Compound, Symmetry, System, lab value, Functional, Remark, Result
RbAcSe2, P63/mmc, on the lattice of RbAcTe2, -, DFT (PBEsol), -, calculated minimum direct band gap 2.223 eV
BiCuO4, Cmmm, +1% biaxial strain in the (001) plane, -, PET-OMat-S (machine-learned potential), without LO-TO splitting, maximum zone-center phonon frequency (no LO-TO splitting) 523 cm-1
LiLuSi2O6, R-3, -, -, OFR2, -, formation enthalpy -2.80 eV per atom
tetragonal Ca1 O2 Zn1, "P-4m2, tetragonal", -, -, DFT (PBEsol), -, calculated E_g 1.26 eV
AlIn3NP3, Cm, -, -, GFN1-xTB (tight binding), -, atomic volume 22.5 A^3/atom
cubic Ba2 Fe1 O6 Ti1, "Fm-3m, cubic", -, -, optB86b-vdW+SOC, -, magnetic moment 0.34 Bohr magnetons per atom
trigonal Be5 Cd1 Te6, "P31m, trigonal", -, -, r2SCAN meta-GGA, -, ρ_calc 5.228 g cm⁻³; mean nearest-neighbour (NN) spacing 2.477 angstrom; lattice parameter along the a axis 7.086 angstrom; length of lattice vector c 6.742 angstrom; mean bond length between the Be site and its 4 nearest neighbours 2.466 angstrom
cubic Hf1 Rh1, "Pm-3m, cubic", -, volume 16.80 Å³/atom (diffraction), PET-OMAD-S (machine-learned potential), -, atomic volume 16.9 A^3/atom
chalcopyrite zinc silicon phosphide, -, -, formation enthalpy -123.9 kJ/mol, r2SCAN meta-GGA, -, formation enthalpy -0.40 eV per atom
rhombohedral C2 Mo1 Zr1, "R3m, rhombohedral", -, -, HSE12s, -, calculated E_g 0.00 eV
trigonal ordered Ba0.5Ca0.5AuAg, "P-3m1, trigonal", -, -, MS-B86bl, -, formation enthalpy -0.53 eV per atom
monoclinic Fe1 Ru3, "C2/m, monoclinic", -, -, r2SCAN meta-GGA, not the ground state; without LO-TO splitting, maximum zone-center phonon frequency (no LO-TO splitting) 225 cm-1
alpha-O, C2/m, at 6 GPa, -, DFT-LDA, -, maximum atom-resolved spin moment 0.582 Bohr magnetons
orthorhombic ordered BeTe0.75Se0.25, "Amm2, orthorhombic", "+3% (010) biaxial strain, out-of-plane dimension fixed", -, HSE06 hybrid DFT, -, mean nearest-neighbour (NN) spacing 2.389 angstrom; shortest bond length from Be to its first coordination sphere 2.319 angstrom; distance from beryllium to the furthest atom in its first coordination sphere 2.547 angstrom
orthorhombic Ag1 Cd1 Sr2, "Amm2, orthorhombic", -, -, HSE06 hybrid DFT, -, calculated E_g 0.00 eV
cubic Cd1 Cu4 Sc1, "F-43m, cubic", under biaxial strain of -2.4% in the (110) plane, -, PET-MAD-S 1.6 (machine-learned potential), -, atomic volume 13.7 A^3/atom
Cs3ZnF6, P-1, -, -, HSE06 hybrid DFT, doubtful: this method may have relaxed the cell to another structure than the given one; without LO-TO splitting, maximum zone-center phonon frequency (no LO-TO splitting) 480 cm-1
YP5, P21/m, "+1.6% uniaxial strain along [010], other dimensions held", -, r2SCAN+D3(BJ)-ATM, -, E_strained − E_unstrained 2.858 meV/atom; tension-positive uniaxial stress 2.817 GPa
Ga4AlN5, I-4m2, at 2 GPa, -, r2SCAN meta-GGA, -, relative change in volume ΔV/V_0 -0.982 %
orthorhombic platinum digermanide, "Pnnm, orthorhombic", uniaxial strain ε = +3.6% along [001], unstrained PtGe2 (Pnnm): volume 17.39 Å³/atom (diffraction), BEEF-vdW, -, atomic volume 18.9 A^3/atom
monoclinic Cl1 Hg1 I1 O2 Pb1 Sr1, "Cm, monoclinic", -, -, HISS+SOC, -, atomic volume 24.8 A^3/atom
tetragonal Al1 Ba1 Mg1, "I4/mmm, tetragonal", -, -, TM, -, atomic volume 30.8 A^3/atom
Re2MoS4SeTe, Cm, -, -, TASK, -, hole effective mass (harmonic mean over directions) 0.913 m0
zinc-blende InSb, F-43m, +1% uniaxial strain along [110], -, DFT-LDA, -, E_strained − E_unstrained 0.557 meV/atom; tension-positive uniaxial stress 0.571 GPa